Computed values

- BaCaTi2O6 in Pmm2, +2.4% biaxial strain in the (100) plane: PBE0+SOC calculated band-gap energy 4.80 eV
- monoclinic Ge1 O5 Sc2 in C2/c, uniaxially strained by -1% along [010]: DD-r2SCANH calculated band-gap energy 7.58 eV
- rhombohedral C1 Cl1 N1 in R3m: r2SCAN+D3(BJ) calculated band-gap energy 6.21 eV
- CoIrNi2Cu2 in C2/m: LDA calculated band-gap energy 0.00 eV
- rhombohedral Au2 Ga2 Lu1 Mg2 in R3̄m, at the lattice parameters of Mg₂ScAu₂Ga₂: MS2 calculated band-gap energy 0.00 eV
- monoclinic Cd1 Pb1 Sn4 Te6 in P2/m, under 6 GPa: HSE calculated band-gap energy 0.00 eV
- orthorhombic Ag2 Ca1 Ge1 O4 in I222: HSE (remark: doubtful) calculated band-gap energy 0.89 eV
- Y2ZnIn in Fm-3m: r²SCAN calculated band-gap energy 0.00 eV
- trigonal Al3 Pt2 in P3̄m1, [0001], [11̄00] shear strain component = +0.75%: HSE03 calculated band-gap energy 0.00 eV
- orthorhombic Co5 Ir1 Mo2 in Amm2, [010], [100] shear strain component = +1.5%: SCAN calculated band-gap energy 0.00 eV
- hexagonal Ag1 Cu1 N6 Si4 in P6̄m2: Hartree-Fock calculated band-gap energy 7.28 eV
- orthorhombic Be1 Hg3 Se1 Te3 in Amm2, under 3 GPa: LDA calculated band-gap energy 0.00 eV
- NaCaIrH6 in P4/nmm, +1.6% biaxial strain in the (001) plane: DD-RSH-CAM calculated band-gap energy 5.89 eV
- tetragonal Ba1 Fe4 P4 Y1 in P4/mmm, under 3 GPa: PBEsol+DMFT calculated band-gap energy 0.00 eV
- orthorhombic C₁₄H₈N₂Se₃ in Pca2₁, under 2 GPa: DSH (remark: doubtful: differences from other cells or methods may come from unequal k-meshes, smearings or other settings) calculated band-gap energy 2.40 eV
- tetragonal Nb5 Se4 in I4/m, under uniaxial strain of +1.5% in the [100] direction, other dimensions fixed: GGA-PBEsol calculated band-gap energy 0.00 eV; vs measured: unstrained Nb5 Se4 (I4/m): band gap 0 eV (a metal, no gap)
- triclinic Cd1 Mg1 O5 Zn3 in P1, under uniaxial strain of +2.4% in the [010] direction, other dimensions fixed: HSE calculated band-gap energy 2.38 eV
- cubic K3 Te4 V1 in I4̄3m: PBEsol+DMFT calculated band-gap energy 0.60 eV
- alpha-MoCl₄, at the lattice parameters of NbCl₄: MS-B86bl (remark: doubtful: the cells may be in different spin or electronic states, so their differences needn't come from the stated change) calculated band-gap energy 0.00 eV
- trigonal Mg3 Se5 Te1 Zn3 in P3m1, at the lattice parameters of Cd₃Zn₃Se₅Te: BLYP calculated band-gap energy 0.70 eV
- orthorhombic Al2 Se3 in Pna2₁: evGW0@r2SCAN calculated band-gap energy 2.06 eV; vs measured: Al2 Se3 (α): band gap 3.1 eV
- Hf3NiN in Cmcm: HSE calculated band-gap energy 0.00 eV
- hexagonal K1 S2 Y1 in P6₃/mmc: r²SCAN calculated band-gap energy 2.79 eV; vs measured: K1 S2 Y1 (R-3m): band gap 4.01 eV (doped, band edge in photoluminescence excitation)
- double perovskite LiLa₂RuO₆: EV93 calculated band-gap energy 0.60 eV
- In3P2As in P-4m2, P-4m2 order with 22% unlike pairs: B1WC calculated band-gap energy 0.97 eV
- cubic N1 Ni1 V3 in Pm3̄m: LDA calculated band-gap energy 0.00 eV
- orthorhombic Ca2 Co1 Cu1 O4 in Cmmm: BEEF-vdW calculated band-gap energy 0.00 eV
- KBi2NbO6 in C2/m: LC-ωPBE calculated band-gap energy 9.02 eV
- monoclinic C₄H₄O₂ in P2₁, (001) in-plane biaxial strain of +1%: EV93 calculated band-gap energy 3.74 eV
- Pd2ZrPb3 in Fmm2: HSE calculated band-gap energy 0.00 eV
- trigonal Cu1 Ir4 Ni1 in P3m1, at the lattice parameters of Co₄NiCu: r²SCAN calculated band-gap energy 0.00 eV
- rhombohedral Ag7 F31 Zr6 in R3̄, under uniaxial strain of +1% in the [112̄0] direction, other dimensions fixed: HSE calculated band-gap energy 4.91 eV